Computed values

1. rock-salt ZnO in No. 225: CHGNet 0.3.0 (machine-learned potential) bulk modulus 155 GPa; vs lab value: bulk modulus 191 GPa (powder, 300 K, X-ray P-V-T Birch-Murnaghan fit)
2. PbAl2 in Immm: PET-MAD-S 1.6 (machine-learned potential) bulk modulus 52 GPa
3. Hf₂N₂S in No. 194: PET-OMAD-S (machine-learned potential) bulk modulus 175 GPa
4. ordered Cd₀.₅Zn₀.₅S₀.₅Se₀.₅ in No. 25: DFT-r2SCAN bulk modulus 63 GPa
5. InGa₃Al₂N₆ in No. 8: PET-OMat-S+D3(BJ) (machine-learned potential) bulk modulus 173 GPa
6. ScTaInC in No. 186: PET-OMAD-S (machine-learned potential) bulk modulus 122 GPa
7. RuPt₂NiGe₄ in No. 6: PET-OMat-S (machine-learned potential) bulk modulus 145 GPa
8. NbN in Fm-3m: DFT-PBE bulk modulus 309 GPa; vs lab value: bulk modulus 292 GPa (single crystal, from measured single-crystal elastic constants)
9. FePdPtNi in Pmmm: EAM (force field) bulk modulus 194 GPa
10. B2 MgSc: MACE-MPA-0 (machine-learned potential) bulk modulus 50 GPa
11. Co₅Al₂Cu in No. 156: EAM (force field) bulk modulus 103 GPa
12. SrPbY₄O₈ in No. 38: MACE-MPA-0 (machine-learned potential) bulk modulus 103 GPa
13. ZrNbIr₂ in No. 38: PET-OMat-S (machine-learned potential) bulk modulus 209 GPa
14. Pb3C2Ge in P3m1: PET-OMat-S (machine-learned potential) bulk modulus 53 GPa
15. ordered Zn₀.₅Mg₀.₅ in No. 123: DFT-PBEsol bulk modulus 56 GPa
16. NbMoPt₆ in No. 187: SevenNet-0 (machine-learned potential) bulk modulus 241 GPa